| Compound | Symmetry | Functional | Volume [Å³ per atom] | experiment |
|---|---|---|---|---|
| Si3O4N2H2 | I-42d | r2SCAN+rVV10 | 11.7 | - |
| CuO2 | Pa-3 | r2SCAN+U | 9.0 | CuO2 (Fmmm): volume = 18.93 Å³/atom (diffraction) |